| Crystal | Symmetry | Case | expt. | Theory | Result |
|---|---|---|---|---|---|
| WSeTe | C2/m | - | - | vdW-DF-cx | mean density of states in a window of roughly ±0.2 eV centred on E$_{F}$ 0.264 states/eV per atom |
| FeB | Cmcm | +6.75% shear, axes [100] and [001] | unstrained FeB (Pnma): ordered moment 1.1 μB (for Fe, 4 K, magnetisation) | HSE12s | mean density of states in a window of roughly ±0.2 eV centred on E$_{F}$ 0.175 states/eV per atom; DOS spin polarization near E$_{F}$ -10.72 %; largest on-site spin moment 3.309 μB |
| PtCu$_{2}$Ag | P$\bar{6}$m2 | - | - | LDA (VWN) | mean density of states in a window of roughly ±0.2 eV centred on E$_{F}$ 0.356 states/eV per atom; avg. Fermi velocity v$_{F}$ 8.640 10⁵ m/s |
| Si2GeSn | P3m1 | at 1 GPa | - | r2SCAN meta-GGA | mean density of states in a window of roughly ±0.2 eV centred on E$_{F}$ 0.079 states/eV per atom |
| In$_{4}$BAs$_{4}$Sb | R3m | - | - | optB88-vdW | mean density of states in a window of roughly ±0.2 eV centred on E$_{F}$ 0.084 states/eV per atom |
| V$_{2}$CGe MAX phase | - | - | - | LDA (VWN) | mean density of states in a window of roughly ±0.2 eV centred on E$_{F}$ 0.657 states/eV per atom |
| AlIn$_{4}$NSb$_{4}$ | R3m | - | - | r2SCAN meta-GGA | mean density of states in a window of roughly ±0.2 eV centred on E$_{F}$ 0.138 states/eV per atom |
| Al$_{4}$PtRh$_{3}$ | Pmmm | - | - | r²SCAN+D3(BJ)+SOC | mean density of states in a window of roughly ±0.2 eV centred on E$_{F}$ 0.254 states/eV per atom |